Computed values

According to WC, a Bi_Se center (next to 3 Mo) in NbMoSe4 (P-6m2) (x_Bi = 6.25%) (remark: doubtful) has a density of electronic states g(E) within roughly 0.4 eV on either side of the Fermi level of 0.517 states/eV per atom. At the PBEsol level, the (10-10) facet of Cu2InGaO4 (P-3m1) (d_slab = 8.2 Å) shows a surface energy per unit area of 0.66 J/m2. According to PBE, the (0001) facet of hexagonal WSi2 (d_slab = 6.6 Å) has a mean nearest-neighbour (NN) spacing of 2.536 Å, a geometric slab thickness excluding atomic radii of 4.585 Å and a min. internuclear distance of 2.452 Å. At the PBE level, the (100) facet of Ga5P2As2Sb (Imm2) (d_slab = 4.0 Å) shows an EA of 3.81 eV. At the r²SCAN+rVV10 level, the (110) surface of RuGe (Pm-3m) (4.2 Å film) shows a calculated band gap of 0.00 eV. In experiments on bulk RuGe (B20 cubic, P213), the band gap is 0.15 eV (ceramic, electrical resistivity). According to optB86b-vdW, the (110) surface of LiIn (Pm-3m) (14.2 Å film) (remark: doubtful: it includes the strain energy of another functional's geometry) has a surface energy per unit area of 0.55 J/m2. According to PBE, SnCSi10 (Cm) has a density of electronic states g(E) within roughly 0.4 eV on either side of the Fermi level of 0.097 states/eV per atom, a shear modulus (VRH average) of 56.89 GPa, a Young's modulus (Voigt–Reuss–Hill average) of 140.4 GPa, an ω_max(Γ) of the simulation cell of 650.6 1/cm and an enthalpy of mixing ΔH_mix from the Amm2 end members SnSi5 and CSi5 of 10.95 meV atom⁻¹. At the r²SCAN+D3(BJ) level, a 2D form of SnZnSe2 (R3m) (number of layers: 2) (remark: doubtful) shows an EA of 5.81 eV. At the LDA level, Cu2MnSnS4 (Fmm2) shows a magnetic moment of 0.55 μB per atom. When Cu2MnSnS4 (I-42m) is measured, the saturation moment per atom is 0.5875 μB (in a saturating field, 1.4 K, vibrating-sample magnetometry). According to PBE, the (100) facet of ZrSiO4 (I-4m2) (d_slab = 7.4 Å) has a valence band maximum below the vacuum level of 5.88 eV. At the PBEsol level, marcasite-type FeSe2 (remark: doubtful) shows a calculated band gap of 0.31 eV. Experimentally, it has a band gap of 1.0 eV (orthorhombic). According to HSE06, Bi substituting for S (site 2 of 3) in WMoS3Se (P3m1) (3.7% Bi) (remark: doubtful: the k-mesh, or the interpolation on it, may be too coarse) has a cell spin magnetic moment of 1 Bohr magnetons and a max. atomic spin moment m_s of 0.204 Bohr magnetons.